- CaO6Rh3 (space group P21/m): HSE computed direct band gap 1.40 eV
- BaRh4S8 (space group C2/m): HSE computed direct band gap 1.94 eV, computed E_g^SOC 1.62 eV
- C10H16Br6In2P2 (space group Pm): HSE computed direct band gap 4.61 eV, computed E_g^SOC 4.50 eV
- CrSnSe2 (space group P1): HSE computed direct band gap 1.40 eV, computed E_g^SOC 1.19 eV
- C14H16N10O8S2 (space group P-1): HSE computed direct band gap 3.27 eV, computed E_g^SOC 3.12 eV
- BiHNa2Sr (space group P4/mmm): HSE computed direct band gap 1.76 eV, computed E_g^SOC 0.07 eV, computed SOC-corrected minimum direct gap 1.17 eV
- Pr2Be2SiO7 (space group P-421m): HSE (remark: 4f levels left out) computed direct band gap 6.60 eV
- Na8CeSi6O18 (space group R-3m): r²SCAN computed direct band gap 2.25 eV
- CaMn2O14P4 (space group P1): HSE computed direct band gap 3.25 eV
- α-arsenic telluride (space group C2/m): GW (G0W0 from r²SCAN) computed direct band gap 0.84 eV, renormalisation factor Z at the valence-band maximum 0.75, quasiparticle residue at the bottom of the conduction band 0.76, computed E_g^SOC 0.62 eV, computed SOC-corrected minimum direct gap 0.69 eV [measured: band gap = 1.0 eV (monoclinic, 0 K), band gap = 1.0 eV (298 K)]
- CrO6V2 (space group C2): HSE computed direct band gap 2.74 eV
- Br2H2SZn (space group Cmc21): HSE computed direct band gap 4.02 eV, computed E_g^SOC 3.99 eV
- C8H15AlN4O8P2 (space group P-1): r²SCAN+rVV10 computed direct band gap 4.85 eV
- H5Rb7S (space group Cmcm): r²SCAN+rVV10 computed direct band gap 2.75 eV
- Cs2PtI6 (space group Fm-3m): HSE computed direct band gap 1.18 eV, computed E_g^SOC 1.04 eV, computed SOC-corrected minimum direct gap 1.22 eV [measured: optical gap = 1.3 eV (powder, UV-vis-NIR with integrating sphere)]
- Cl6FK3Mg2 (space group I4/mmm): HSE computed direct band gap 6.72 eV, computed E_g^SOC 6.52 eV
- Ge2K6O7 (space group P21/c): HSE computed direct band gap 4.90 eV, computed E_g^SOC 4.90 eV
- CeCo(PO4)2 (space group C2/m): HSE computed direct band gap 1.56 eV
- Cu2MnSSnTe3 (space group Cm): HSE computed direct band gap 0.87 eV, computed E_g^SOC 0.81 eV
- Cu3F12Li4Sr (space group Im-3): HSE computed direct band gap 5.75 eV
- Cd2Cs3Ge2Rb (space group Pm): HSE computed direct band gap 0.61 eV, computed E_g^SOC 0.61 eV
- Br2KRb (space group P4/mmm): HSE computed direct band gap 5.56 eV, computed E_g^SOC 5.38 eV, computed SOC-corrected minimum direct gap 5.38 eV
- CaBiGaB2O7 (space group Cmm2): HSE computed direct band gap 5.16 eV, computed E_g^SOC 4.29 eV, computed SOC-corrected minimum direct gap 4.46 eV
- double perovskite BiO6SmSr2: HSE (remark: 4f levels left out) computed direct band gap 3.94 eV, computed E_g^SOC 3.65 eV, computed SOC-corrected minimum direct gap 3.96 eV
- LaMn7O12 (space group C2/m): HSE computed direct band gap 0.73 eV
- CrO5Ti2 (space group P-1): HSE computed direct band gap 1.62 eV
- O8Ta2Te (space group C2/m): r²SCAN computed direct band gap 3.42 eV, computed E_g^SOC 3.31 eV
- K3CmBr6 (space group P21/c): r²SCAN+rVV10 computed direct band gap 3.98 eV
- needle-like SrHfSe3 (space group Pnma): HSE computed direct band gap 0.89 eV, computed E_g^SOC 0.82 eV, computed SOC-corrected minimum direct gap 0.82 eV
- O12P4Sn (space group C2/c): r²SCAN computed direct band gap 4.56 eV, computed E_g^SOC 4.57 eV
- O12Rb2W3Zr (space group R-3m): HSE computed direct band gap 4.02 eV, computed E_g^SOC 3.75 eV, computed SOC-corrected minimum direct gap 4.00 eV
- yttrium scandate (space group R-3): HSE computed direct band gap 6.34 eV, computed E_g^SOC 6.20 eV [measured: YScO3 (phase not stated): band gap = 5.8 eV (film, co-sputtered on Ge)]